Task: estimate the SCAN result for a Fe-on-Mn substitution in MgMnO2 [C2/m] (substitution level 1/8).
Answer: net spin moment of the cell 1 μB and largest spin moment on one atom 4.491 μB

Q: What does PET-MAD-S 1.6 (machine-learned potential) give for ordered Sn0.25Si0.75 [C2/m]?
A: The volume is 23.3 Å³ per atom.

Task: estimate the DFT-PBEsol result for the (100) surface of CoCuSi2 [Pmn2_1] (film thickness 8.5 Å).
Answer: density of states within about 0.2 eV of the Fermi level 0.442 states/eV per atom

Q: What does DFT-r2SCAN give for Al6P2AsSb3 [Pmm2]?
A: The lattice constant a is 4.144 Å, the lattice constant b is 4.146 Å and the lattice constant c is 17.54 Å.

Task: estimate the DFT-PBE result for a Ta-on-W substitution in tetragonal WSi2 [I4/mmm] (biaxial ε∥ = -0.5% on (001), doping level 1/9) (remark: doubtful: it includes the strain energy of another functional's geometry).
Answer: substitution energy -0.17 eV

Task: estimate the AM05 result for a neutral Co monovacancy in CoSb3 skutterudite (supercell of 32 atoms, under antimony-rich conditions) (remark: doubtful: it includes the strain energy of another functional's geometry).
Answer: formation energy 1.31 eV

Task: estimate the optB88-vdW result for the (11-20) surface of delafossite AgInO2 [R-3m] (film thickness 4.9 Å) (remark: doubtful: it includes the strain energy of another functional's geometry).
Answer: surface energy 1.16 J/m²

Task: estimate the DFT-PBEsol result for Sb substituting for S (next to 2 In and 1 Sn) in In4SnS8 [R3m] (1 in 16).
Answer: substitution energy 1.92 eV

Q: What does DFT-PBE give for the (100) surface of ordered Zr0.5Ti0.5Si [Pmn2_1] (film thickness 5.6 Å)?
A: The surface energy is 1.81 J/m².

Q: What does DFT-PBE give for ordered Hf0.25Zr0.75O2 [P1]?
A: The mean distance from Zr to its 7 nearest neighbours is 2.179 Å.

Q: What does DFT-PBE give for the (001) surface of CoNiGeSi [P2_1/m] (film thickness 11.7 Å) (remark: doubtful: it includes the strain energy of another functional's geometry)?
A: The surface energy is 1.63 J/m².

Task: estimate the revTPSS result for ordered ScInAl0.5Ga1.5O6 [R3].
Answer: electron effective mass 0.28 electron masses

Task: estimate the DFT (LDA) result for HfSnS2Se2 [Pm].
Answer: lowest optical phonon at the zone centre (negative if imaginary) 50.93 cm⁻¹

Task: estimate the DFT (LDA) result for Al4As2PSb [Pm].
Answer: formation energy -0.40 eV per atom

Task: estimate the PBE+D3(BJ) result for Sn3ZnO4 [Pmm2].
Answer: lattice constant a 3.816 Å, lattice constant b 7.774 Å, lattice constant c 4.684 Å, density 5.801 g/cm³, mean distance to the nearest neighbour 2.124 Å and mean spacing of the layers 4.684 Å

Task: estimate the PBE+rVV10L result for a 2D sheet of WSeTe [P-3m1] (4 layers thick).
Answer: ionization energy 3.62 eV

Q: What does DFT-PBE give for LaSbO4 [Cmc2_1] (remark: doubtful: it includes the strain energy of another functional's geometry)?
A: The formation energy is -2.04 eV per atom.

Q: What does AM05 give for the (11-20) surface of SrMgSeTe [R3m] (film thickness 4.3 Å)?
A: The surface energy is 0.40 J/m².

Q: What does DFT-PBE give for the (100) surface of W2MoSi6 [Fmmm] (film thickness 6.8 Å)?
A: The surface energy is 2.23 J/m².

Task: estimate the r2SCAN+D3(BJ) result for a 2D sheet of ordered Sn0.5Ge0.5S0.5Se1.5 [Cm] (4 layers thick) (remark: doubtful).
Answer: electron affinity 5.89 eV

Q: What does DFT-PBE give for the (11-20) surface of Cu2InScO4 [P-3m1] (film thickness 5.0 Å)?
A: The surface energy is 0.93 J/m².

Task: estimate the DFT (LDA) result for the (110) surface of Co2PdNi2 [I4mm] (3.5 Å film).
Answer: theoretical band gap 0.00 eV

In the lab, LiZnP (F-43m) shows a volume of 16.08 Å³/atom (diffraction).
Q: What does DFT-PBEsol give for half-Heusler LiZnP?
A: The volume is 15.2 Å³ per atom.

Q: What does DFT-PBE give for the (100) surface of ZnSiO3 [C2/m] (film thickness 11.8 Å)?
A: The electron affinity is 4.96 eV.

Q: What does DFT-r2SCAN give for the (11-20) surface of ordered In0.5Ga0.5As [P3m1] (film thickness 10.4 Å)?
A: The mean distance to the nearest neighbour is 2.503 Å, the distance between the film's outermost nuclei is 9.143 Å and the shortest distance between two atoms is 2.388 Å.

Task: estimate the PBE+D3 result for a neutral Si monovacancy (site 1 of 2) in GeSi2N4 [Cc] (supercell size: 28 atoms, reference: pure elements) (remark: doubtful: it includes the strain energy of another functional's geometry).
Answer: formation energy 9.59 eV

Task: estimate the DFT-PBEsol result for Ge2SiN4 [Pm].
Answer: lattice constant a 7.907 Å, lattice constant b 3.024 Å, lattice constant c 7.913 Å and β of the conventional cell 120.0 °

Measurements on NiSi (Pnma) find a formation enthalpy of -86.3 kJ/mol, or -0.447 eV/atom.
Q: What does r2SCAN+rVV10 give for B20 NiSi (remark: doubtful: it includes the strain energy of another functional's geometry)?
A: The formation energy is -0.39 eV per atom.

Q: What does DFT-PBEsol give for ordered MgScAl0.5Ga0.5O4 [Pm]?
A: The energy of mixing from MgScGaO4 and MgScAlO4 in the R3m structure is -0.353 meV/atom.

Task: estimate the PET-OMAD-S (machine-learned potential) result for ordered Hg0.5Zn0.5Se0.5Te0.5 [P3m1].
Answer: volume 28.3 Å³ per atom

Task: estimate the PET-OMAD-S (machine-learned potential) result for the (11-20) surface of PbSiGe2 [P3m1] (film thickness 4.2 Å).
Answer: surface energy 0.70 J/m²

Q: What does DFT-PBE give for the (100) surface of ordered NiGe0.5Si0.5 [Pmn2_1] (film thickness 10.2 Å)?
A: The density of states within about 0.2 eV of the Fermi level is 0.400 states/eV per atom.